Task: estimate the r²SCAN result for K2TaNbO6 (#6).
Answer: theoretical widest DOS gap near the Fermi level EF 2.278 eV and theoretical highest occupied to lowest unoccupied eigenvalue gap 2.278 eV
In experiments on KTa0.5Nb0.5O3 (alloy), the band gap is 3.6 eV.

Task: estimate the LDA result for YSc2In2N5 (#166).
Answer: theoretical widest DOS gap near the Fermi level EF 1.235 eV and theoretical highest occupied to lowest unoccupied eigenvalue gap 1.235 eV

Q: What does HSE06@PBE give for a neutral O vacancy (next to 3 Ge and 1 Mg) in MgGeO3 (C2/m) (30-atom cell)?
A: The theoretical widest DOS gap near the Fermi level EF is 3.961 eV and the theoretical highest occupied to lowest unoccupied eigenvalue gap is 3.961 eV.
As measured, undoped MgGeO3 (Pbca) has an optical gap of 5.68 eV (polycrystal, 295 K, diffuse reflectance).

Task: estimate the r2SCAN+rVV10 result for S substituting for I (site 2 of 2) in beta-BiI (C2/m) (1 in 12).
Answer: theoretical widest DOS gap near the Fermi level EF 0.639 eV and theoretical highest occupied to lowest unoccupied eigenvalue gap 0.000 eV
Experiment gives BiI (C2/m) a band gap of 0.12 eV (at 316 K, by angle-resolved photoemission, on a single crystal).

Q: What does HSE give for a 2D form of molybdenum ditelluride?
A: The theoretical widest DOS gap near the Fermi level EF is 1.594 eV and the theoretical highest occupied to lowest unoccupied eigenvalue gap is 1.594 eV.

Task: estimate the mBJ result for molybdenite (molybdenum disulfide) (#194).
Answer: theoretical widest DOS gap near the Fermi level EF 1.121 eV and theoretical highest occupied to lowest unoccupied eigenvalue gap 1.121 eV

Task: estimate the HSE06@PBE result for a neutral Ga-on-Al antisite (Ga_Al) in Ga2Al2P3As (#25) (32-atom host supercell).
Answer: theoretical widest DOS gap near the Fermi level EF 2.052 eV and theoretical highest occupied to lowest unoccupied eigenvalue gap 2.052 eV

Task: estimate the PBE0@PBE result for Zn4TeSe3 (P-43m).
Answer: theoretical widest DOS gap near the Fermi level EF 2.676 eV and theoretical highest occupied to lowest unoccupied eigenvalue gap 2.676 eV

Task: estimate the rev-vdW-DF2 result for substitutional Hf on the Bi site (Hf_Bi) (3-fold site) in α-Bi2SeO5 (on 1 of 8 sublattice sites).
Answer: theoretical widest DOS gap near the Fermi level EF 2.456 eV and theoretical highest occupied to lowest unoccupied eigenvalue gap 0.000 eV

Task: estimate the revPBE+D3(BJ) result for Ga substituting for Si (site 1 of 2) in 4H-SiC (P63mc) (1 in 16).
Answer: theoretical widest DOS gap near the Fermi level EF 1.966 eV and theoretical highest occupied to lowest unoccupied eigenvalue gap 0.000 eV
Experimentally, undoped SiC (4H, P63mc) has a band gap of 3.1 eV (298 K).

Task: estimate the HSE result for ordered Ga0.125Al0.875N (#8).
Answer: theoretical widest DOS gap near the Fermi level EF 5.401 eV and theoretical highest occupied to lowest unoccupied eigenvalue gap 5.401 eV

Task: estimate the HSE result for TiSn2S6 (#164).
Answer: theoretical widest DOS gap near the Fermi level EF 1.333 eV and theoretical highest occupied to lowest unoccupied eigenvalue gap 1.333 eV